Computed values

formula; symmetry; case; functional; remark; result; experiment
Ba6Hf3O10(O2)2; C2/m; -; r2SCAN+rVV10; -; net spin moment 0.00 μB per atom; -
Ti2Al3N(0001); P63/mmc; slab: large; r2SCAN; -; "DFT-r2SCAN adsorption energy of atomic chlorine -1.62 eV; r2SCAN E_ad(OH) -1.06 eV; ΔE(Cl*) − ΔE(OH*) computed with r2SCAN -0.56 eV"; -
CsSc6Te8; P2/m; -; r2SCAN; -; E_f -1.43 eV per atom; -
ordered ZnGa2Se2.5S1.5; Cm; -; r2SCAN; -; incompressibility 49 GPa; -
RbK2Ta(O2)4; I-42m; -; r2SCAN+rVV10; -; "crystal density 4.28 g/cm³; decomposition energy (negative if stable) 133 meV/atom; crystal binding energy relative to isolated atoms 4.43 eV per atom"; -
Co4NbTe4; I4/m; -; r2SCAN; -; "crystal density 7.45 g/cm³; decomposition energy (negative if stable) 105 meV/atom; crystal binding energy relative to isolated atoms 3.98 eV per atom; electronic density of states at the Fermi level N(E_F) 0.54 per eV per atom"; -
Ba7Nb2O12(11-1); P2/c; -; r2SCAN; -; γ_surf 0.74 J m⁻²; -
Hf4Ta2TlB8Bi; C2/c; -; r2SCAN; -; net spin moment 0.00 μB per atom; -
Nb6Si2O11; P-3m1; (0001) surface; r2SCAN; -; E_vac − E_VBM 6.12 eV; -
TaSbO4F2; P32; -; r2SCAN; -; incompressibility 39 GPa; -
Cu4Te2SI; I-42m; -; r2SCAN; -; incompressibility 61 GPa; -
γ-Fe(110); -; -; r2SCAN; -; work function 3.85 eV; Fe (γ, Fm-3m): work function = 4.31 eV (thermionic)
Sr4GeTe2; I-42d; -; r2SCAN; -; r2SCAN high-frequency relative permittivity 8.96; -
MgAl2Si10O24; Cm; -; r2SCAN; -; incompressibility 37 GPa; -
LiAsTeO6; R3; -; r2SCAN; -; average volume per atom 9.9 Å³ per atom; -
Ta2GaN; P63/mmc; -; r2SCAN; -; average volume per atom 13.6 Å³ per atom; -
Sr3Te2Br2; R-3m; -; r2SCAN+rVV10; -; "crystal density 4.49 g/cm³; decomposition energy (negative if stable) 22 meV/atom; crystal binding energy relative to isolated atoms 4.15 eV per atom"; -
Sn7Ge24MoSbTe31; R3m; -; r2SCAN+rVV10; -; "crystal density 6.20 g/cm³; decomposition energy (negative if stable) 69 meV/atom; crystal binding energy relative to isolated atoms 3.31 eV per atom"; -
Ta; Cmmm; -; r2SCAN; -; "weighted surface energy γ̄ (Wulff shape) 2.70 J m⁻²; Wulff area ratio A_{hkl}/A_total for the dominant form 16 %; ECS flatness 1.02; Wulff shape elongation 1.02; sphericity of the equilibrium crystal shape 0.97; formation energy of a 5 nm nanoparticle 0.406 eV per atom"; Ta (phase not stated): mean surface energy = 2.5 J/m² (at melting point)
Ni9Al6Si10; R-3m; -; r2SCAN; -; incompressibility 164 GPa; -
Ag2Pd2O7; Fd-3m; -; r2SCAN, harmonic; -; "r2SCAN wavenumber of the lowest Γ-point optical phonon (negative when imaginary) 114 cm^-1; r2SCAN wavenumber of the highest optical mode at Γ excluding the non-analytical term 695 cm^-1; minimum r2SCAN phonon frequency at cell-doubling zone-boundary points (negative if imaginary) 61 cm^-1; r²SCAN minimum phonon frequency (negative if imaginary, otherwise set to 0) 0 cm^-1; upper limit of the r2SCAN phonon spectrum 714 cm^-1; ⟨ω_ph⟩ (r2SCAN) 347 cm^-1"; -
IrCuBe2; Fm-3m; interstitial H atom; r2SCAN; in a cell of 16 atoms; "binding energy E_b of one inserted H atom -1.08 eV; volume change on inserting one H atom 3.8 Å3"; -
Ca3WO6; P21/c; -; HSEsol; -; average volume per atom 12.5 Å³ per atom; volume = 12.91 Å³/atom (diffraction)
ordered AlAs0.75P0.25; I-42m; -; HSE06; -; "valence band complexity factor N_v*K* from HSE06 2.0; m_h* in the lightest direction (HSE06) 0.60 m_0; HSE06 hole effective mass along the heaviest direction 0.61 m_0; min[E_VB1(k) − E_VB2(k)] for the top two valence bands near the VBM (HSE06) 0.00 eV; assured N_v*K* for holes (HSE06) 2.0; assured HSE06 hole DOS effective mass 0.97 m_0"; -